Calculated properties

Formula	Space group	System	measured	Method	Remark	Result
BaSrY2S5	Pnma	-	-	r²SCAN	-	D_calc 3.73 g/cm^3; energy relative to competing phases 51 meV per atom; cohesive energy 5.41 eV atom⁻¹
Zn2ZrTiTe6 (zinc zirconium titanium telluride)	Pm	-	-	r2SCAN+rVV10	-	enthalpy of formation -0.7 eV atom⁻¹
RhHgCd intermetallic	Pmmm	-	-	r2SCAN+rVV10	-	average volume per atom 21 A^3/atom
Sr4TaP	P-3m1	-	-	r²SCAN	-	net spin moment 0.2 Bohr magnetons per atom
BiRuO5 (bismuth ruthenium oxide)	P-1	-	-	r2SCAN+rVV10	-	maximum local magnetic moment 1.34 Bohr magnetons; Js 0.03 T; magnetic energy difference ΔE = E_other − EFM (lowest-energy other order) -203 meV per magnetic atom
ZnMo2O7 (zinc molybdenum oxide)	R-3	-	-	HSE	-	computed Eg 5.1 eV
Na3AcBi2Se4S2	C2/m	-	-	r²SCAN	-	bulk elastic modulus 37 GPa
Co6Ni5Zn intermetallic	P4/mmm	double counting: fixed, kelvin: 600	-	PBEsol+DMFT at 600 K with a fixed double counting, paramagnetic	-	computed paramagnetic-phase band gap from dynamical mean-field theory 0.0 eV; DMFT mass enhancement 2.00; electronic specific heat coefficient γ per formula unit from dynamical mean-field theory 126.6 mJ/(mol K²); maximum persistent local magnetic moment along one axis in the paramagnetic state (DMFT) 0.80 Bohr magnetons; largest single-axis instantaneous local moment from dynamical mean-field theory 1.62 Bohr magnetons
CoZn2Si (cobalt zinc silicide)	P1	-	-	r²SCAN	the magnetic order is undecided	net spin moment 0.0 Bohr magnetons per atom
CsFeSe2 (cesium iron selenide)	C2/c	-	-	r²SCAN	-	maximum local magnetic moment 3.38 Bohr magnetons; Js 0.00 T; magnetic energy difference ΔE = E_other − EFM (lowest-energy other order) -520 meV per magnetic atom
Mn2Fe2Co intermetallic	R3m	(11-20) facet	-	r²SCAN	-	surface formation energy 2.1 J/m2
Ba2TcO4 (barium technetium oxide)	I4/mmm	-	-	HSE	-	net spin moment 0.0 Bohr magnetons per atom
MoMn	Fd-3m	-	-	GGA-PBEsol	-	net spin moment 0.0 Bohr magnetons per atom
ZrMnFe intermetallic	Amm2	-	-	r²SCAN	-	computed Eg 0.0 eV
MnC6S	Amm2	-	-	r2SCAN+rVV10	-	net spin moment 0.0 Bohr magnetons per atom
Mn3SiSe5	P2_1	-	-	r2SCAN+rVV10	-	average volume per atom 25 A^3/atom
KClF4	I4/mcm	(100) surface	-	r²SCAN	-	ionisation energy 7.7 eV
barium monoxide	P4_2/mnm	-	BaO (Fm-3m): band gap 3.95 eV	DD-r2SCANH with spin-orbit coupling	-	computed Eg 4.1 eV
CaTi2O4	Cmcm	double counting: following, bands: r2scan, kelvin: 600	-	r2SCAN+DMFT at 600 K	-	fraction of states at the poorer edge of the gap from a single magnetic species in dynamical mean-field theory 0.00 %
Sr2BC5	C2	-	-	r2SCAN+rVV10	-	bulk elastic modulus 70 GPa
Sr7Sc6TiO18 (strontium scandium titanium oxide)	R-3	(11-20) facet	-	r²SCAN	-	ionisation energy 5.4 eV
Gd2S3-type yttria	-	-	Y2O3 (Ia-3): volume 14.90 Å³/atom (295 K, diffraction)	r2SCANh	-	average volume per atom 13 A^3/atom
YMoAlC (yttrium molybdenum aluminum carbide)	C2/m	-	-	r²SCAN	-	enthalpy of formation -0.4 eV atom⁻¹
AgBi2TaS6 (silver bismuth tantalum sulfide)	P2_1	-	-	r2SCAN+rVV10	-	D_calc 6.37 g/cm^3; cohesive energy 4.10 eV atom⁻¹
Cd(OH)Cl	P3m1	-	-	r2SCAN+rVV10	-	bulk elastic modulus 46 GPa
Zr2MnCoSi2 (zirconium manganese cobalt silicide)	P2_1/m	-	-	r²SCAN	-	bulk elastic modulus 140 GPa
Ba2Nb2O5 (barium niobium oxide)	I4/mmm	-	-	r²SCAN	-	enthalpy of formation -2.9 eV atom⁻¹
SrCuScF6 (strontium copper scandium fluoride)	C2/m	-	-	r²SCAN	-	average volume per atom 14 A^3/atom
Co2ZrSe3 (cobalt zirconium selenide)	R-3m	-	-	r2SCAN+rVV10	-	enthalpy of formation -0.7 eV atom⁻¹
NaRu2O4F2	P4_2/mnm	-	-	r²SCAN	-	computed Eg 0.0 eV
rhenium dinitride	P2_1/c	-	-	r²SCAN	-	average volume per atom 9 A^3/atom
BaCu2S2 (barium copper sulfide)	I4/mmm	-	-	r2SCAN+rVV10	-	enthalpy of formation -1.1 eV atom⁻¹